Computed values

We ran DFT-PBE on α-gallium nitride (+2.4% biaxial strain in the (0001) plane) and found that its volume is 12.2 Å³ per atom. As measured, unstrained GaN (P63mc) has a volume of 11.52 Å³/atom (diffraction).
When Nb3Ti2N5 (I4/mmm) is calculated with PW91, the volume is 10.5 Å³ per atom.
We ran DFT (LDA) on zinc-blende aluminum phosphide (F-43m, cubic) and found that its volume is 20.0 Å³ per atom.
When SrFe3Si2 (Imma, orthorhombic) is calculated with DFT-PBE, the volume is 15.1 Å³ per atom.